DFT results

Q: What does PBE0 give for SnCd2K2Te4 (C2/m)?
A: The calculated E_g (direct) is 2.399 eV.

Task: estimate the HSE06 result for Cd2Pb2S3Te (Cm) (+1.6% uniaxial deformation along [010]).
Answer: longest center-to-vertex distance in the Te coordination polyhedron 3.451 Å and avg. transverse strain ε_T -0.643 %

Q: What does LDA give for MgPo (F-43m)?
A: The birefringence n_∥ − n_⊥ relative to the optic axis is 0.000.

Q: What does PET-OMAD-S (machine-learned potential) give for YB2C2 (I4/mcm)?
A: The bulk modulus K is 182 GPa.
When YB2C2 (P4/mbm) is measured, the bulk modulus is 116 GPa (polycrystal).